Computed values

formula, symmetry, case, theory, remark, result, experiment
orthorhombic CsYHgSe3, Cmcm, -, MACE-MPA-0 (machine-learned potential), -, energy of formation -1.3 eV per atom, -
MgZn3O4, Pm, -, GGA-PBE, -, energy of formation -1.7 eV per atom, -
monoclinic LiScTaS4, P2/m, -, GGA-PBEsol, -, density of states within about 0.4 eV of the Fermi level 0.270 states/eV per atom, -
Al3In5P2As2Sb4, Cm, -, PBE+D3, -, energy of mixing from In4PAsSb2 and Al4PAsSb2 in the Pm structure 24.59 meV/atom, -
AlH3, Pnnm, "neutral H vacancy (site 2 of 4), 48-atom cell, Al-rich", TPSS, doubtful: it includes the strain energy of another functional's geometry, defect formation energy 1.4 eV, -
GeP, -, 2D sheet, GGA-PBE, -, ionization potential 5.7 eV, -
wurtzite AlN, -, "(11-20)-oriented surface, film 9.4 angstroms in thickness", r2SCAN+D4, -, electron affinity 2.4 eV, "AlN (wurtzite, P63mc): electron affinity = 1.9 eV (298 K)"
trigonal ordered Hf0.5Zr0.5, P-3m1, -, DFT-LDA, -, density of states within about 0.4 eV of the Fermi level 0.986 states/eV per atom, -
tetragonal CsKHCl, P4mm, -, HSE06@PBE, -, computed widest gap near the Fermi level 3.929 eV; computed gap between filled and empty levels 3.929 eV, -
hexagonal WMoS2Se2, P-6m2, -, HSE06+D3(BJ)-ATM, -, computed widest gap near the Fermi level 1.016 eV; computed gap between filled and empty levels 1.016 eV, "WMoS2Se2 (alloy, P63/mmc): optical gap = 1.74 eV (nanostructure, UV-Vis absorbance)"
1T-Sc2CCl2, -, "2D sheet, 2L", rVV10, -, computed smallest direct gap 1.134 eV, -
K5Ba2Sb3, -, "(100)-oriented film, thickness: approx. 9 Å, indexing: ordered cell, substitution: Rb for outermost K", HSE06+D3(BJ)-ATM, -, computed band gap 0.0 eV, -
CdSnO3, C2/m, "Ga substituting for Cd, 1 in 6", GGA-PBEsol, -, lattice constant a 11.90 Å; lattice constant b 3.261 Å; lattice constant c 7.351 Å; mean distance from the doped site to its 4 nearest neighbours 1.891 Å; change in volume per atom -0.707 %, -
orthorhombic Ag3PS4, Pmn2_1, -, HSE06@PBE, -, computed band gap 2.2 eV, "optical gap = 2.43 eV (at room temperature, by diffuse reflectance)"
monoclinic Sn3Ge3SeS2Te3, Cm, "(010)-oriented surface, film 6.2 angstroms in thickness", GGA-PBEsol, -, ionization potential 4.5 eV, -
ZrP2, Pnma, "(010) surface, 7.0 Å film", optB88-vdW, doubtful, density of states within about 0.2 eV of the Fermi level 0.250 states/eV per atom, -